DFT results

Compound; Symmetry; System; Functional; Remark; Maximum zone-center phonon frequency (no LO-TO splitting) [1/cm]; observed
D019 YAl3; P63/mmc; -3.6% biaxial strain in the (0001) plane; DFT (PBEsol); without LO-TO splitting; 312; -
NaLi3H4; Pmmm; -0.75% biaxial strain in the (100) plane; DFT (PBE); without LO-TO splitting; 1154; -
beta-Li3PO4; -; -; DFT (PBEsol); without LO-TO splitting; 1025; highest zone-centre phonon 1093 cm⁻¹ (powder, infrared absorption)
hexagonal-diamond Ge; P63/mmc; -; MACE-MPA-0 (machine-learned potential); without LO-TO splitting; 275; highest zone-centre phonon 299 cm⁻¹ (4-layer polytype, powder, Raman)
romarchite (SnO); -; ε_biax = +1.5% in the (001) plane; PBE+D3(BJ); without LO-TO splitting; 425; -
Fe2PI; P-6m2; -; PET-OMat-S (machine-learned potential); without LO-TO splitting; 318; -
ZrS2; -; two-dimensional crystal; SevenNet-l3i5 (machine-learned potential); without LO-TO splitting; 354; -
ordered W0.5Mo0.5Se2; P-6m2; ε_biax = +3% in the (0001) plane; GFN1-xTB (tight binding); without LO-TO splitting; 291; -
SnTi2SiO8; Cmm2; -; SevenNet-0+D3(BJ) (machine-learned potential); without LO-TO splitting; 809; -
WMo5N6; P-3m1; -; PET-OMAD-S (machine-learned potential); without LO-TO splitting; 631; -
vacancy-ordered double perovskite K2PtBr6; Fm-3m; -; DFT (PBE); without LO-TO splitting; 225; highest zone-centre phonon 251 cm⁻¹ (cubic, powder, infrared and INS)
In7GaNSb7; Cm; -; PET-OMat-S (machine-learned potential); without LO-TO splitting; 505; -
TiNb2Si6; C222; -; PET-OMAD-S (machine-learned potential); without LO-TO splitting; 384; -
HgZnS2; R3m; +3% biaxial strain in the (0001) plane, other dimensions held; DFT (LDA); without LO-TO splitting; 317; -
ordered AlTe0.5Se0.5; R3m; -; revPBE+D3(BJ); without LO-TO splitting; 457; -
ordered GaP0.8As0.2; R3m; -; GFN1-xTB (tight binding); without LO-TO splitting; 340; -
AlNbO4; Pnc2; -2.25% biaxial strain in the (100) plane; DFT (PBEsol); without LO-TO splitting; 899; -
ordered IrGe0.25Si0.75; Pm; -; PET-OMat-S (machine-learned potential); without LO-TO splitting; 411; -
ordered Ta1.5Nb0.5O5; Amm2; at 4.5 GPa; DFT (PBEsol); without LO-TO splitting; 1035; -
FeAlO3; R32; at 4 GPa; PET-OMat-S (machine-learned potential); without LO-TO splitting; 684; -
Ru3Si; Fm-3m; on the lattice of Fe3Si; SevenNet-l3i5 (machine-learned potential); without LO-TO splitting; 327; -
CuIn2; Fm-3m; using the AuIn2 cell parameters; DFT (PBEsol); without LO-TO splitting; 114; -
B2NP; R3m; -; DFT (LDA); without LO-TO splitting; 1005; -
monoclinic NaOH; -; -3% [100] uniaxial strain, lateral dimensions fixed; DFT (PBE); without LO-TO splitting; 3719; -